Simulation summary

[PET-OMAD-S (machine-learned potential)] cubic cesium copper aluminum iodide (Cs2CuAlI6) [Fm-3m, cubic]: volume = 35.2 Å³/atom
[PBE] orthorhombic barium iron arsenide (Ba2Fe3As4) [Ibam, orthorhombic]: largest local spin magnetic moment μ_spin = 1.960 μB
[PBE] IrPdGe2 [P21]: DOS near E_F (about ±0.2 eV) = 0.535 states/eV per atom
[r²SCAN] orthorhombic vanadium titanium silicide (VTiSi2) [Cmmm, orthorhombic]: longest Si bond length in the first coordination shell = 2.863 Å
[PET-OMat-S (machine-learned potential)] monoclinic WMoGeSi3 [Cm, monoclinic], +1.5% [100] uniaxial strain: volume = 14.2 Å³/atom
[rev-vdW-DF2] rhombohedral intermetallic GaVSn2 [R3m, rhombohedral]: DOS near E_F (about ±0.2 eV) = 0.879 states/eV per atom, average electron speed at the Fermi level = 3.590 10⁵ m/s
[PBE] rhombohedral Ge3Si [R3m, rhombohedral]: volume = 23.0 Å³/atom
[PW91] fct FePt (remark: doubtful: it includes the strain energy of another functional's geometry): total energy with respect to the CsCl structure type = -168.1 meV/atom
[PBEsol] Pb2SSe [P4/mmm]: a-axis length = 4.247 Å, c-axis lattice parameter = 6.002 Å, D_calc = 8.057 g cm⁻³, average nearest-neighbor distance ⟨d_NN⟩ = 3.001 Å, minimum first-shell coordination distance d_min of S = 3.001 Å, longest S bond length in the first coordination shell = 3.003 Å
[PET-OMAD-S (machine-learned potential)] tetragonal In2PAs [P-4m2, tetragonal], +3% [001] uniaxial strain: volume = 27.0 Å³/atom
[PBEsol] Ba2ZrTiO6 [P4/mmm] (remark: doubtful): hole conductivity effective mass (directional harmonic mean) = 1.259 m0
[TPSS] wurtzite-derived MgGeN2: hole conductivity effective mass (directional harmonic mean) = 0.537 m0
[r2SCAN+rVV10] tetragonal yttrium aluminum arsenide (YAlAs2) [P4/mmm, tetragonal], at the lattice parameters of ScAlAs2: average electron speed at the Fermi level = 6.942 10⁵ m/s
[PET-OMat-S (machine-learned potential)] tetragonal KTlTeCl6 [P4_2/mmc, tetragonal], P = 1.5 GPa: volume = 28.3 Å³/atom
[HSEsol] monoclinic tantalum niobium oxide (TaNbO5) [Pm, monoclinic], -2% [001] uniaxial strain: calculated smallest direct gap = 4.221 eV
[PET-MAD-S 1.6 (machine-learned potential)] tetragonal intermetallic ZrTa2 [I4/mmm, tetragonal], +1.5% [001] uniaxial strain: volume = 19.9 Å³/atom
[r²SCAN] rhombohedral lead indium zirconium oxide (PbIn2ZrO6) [R32, rhombohedral], P = 1.5 GPa: volume = 13.4 Å³/atom
[rev-vdW-DF2] trigonal Sc2Ge2Te5 [P-3m1, trigonal], -3.6% [0001] uniaxial strain: strain energy per atom = 5.983 meV/atom, uniaxial stress (tension positive) = -1.889 GPa
[PBEsol] cubic ZrSiO4 [F-43m, cubic] (remark: without LO-TO splitting): maximum zone-center phonon frequency (no LO-TO splitting) = 1049 1/cm; vs measured: ZrSiO4 (zircon, tetragonal, I41/amd): highest zone-centre phonon = 1008 cm⁻¹ (Raman spectroscopy)
[r2SCAN+D3(BJ)] trigonal InAlPSb [P3m1, trigonal], at the lattice parameters of InAlAsSb: calculated bandgap = 0.25 eV
[PBE] tetragonal lead titanium tantalum oxide (Pb2TiTaO6) [P4/mmm, tetragonal], -1% [100] uniaxial strain: volume = 13.2 Å³/atom
[PET-OMat-S (machine-learned potential)] Mn3NiN [P4/mmm]: bulk elastic modulus = 148 GPa
[r²SCAN] rock-salt CaS [Fm-3m], at 1 GPa: a-axis length = 5.674 Å, D_calc = 2.623 g cm⁻³, average nearest-neighbor distance ⟨d_NN⟩ = 2.837 Å, minimum first-shell coordination distance d_min of S = 2.837 Å, longest S bond length in the first coordination shell = 2.837 Å, (V − V_0)/V_0 = -1.560 %; vs measured: CaS (Fm-3m) at ambient pressure: a = 5.697 Å; CaS (cubic, Fm-3m) at ambient pressure: density = 2.6 g/cm³
[MACE-MPA-0 (machine-learned potential)] orthorhombic potassium indium copper oxide (KInCu2O4) [Amm2, orthorhombic]: volume = 13.4 Å³/atom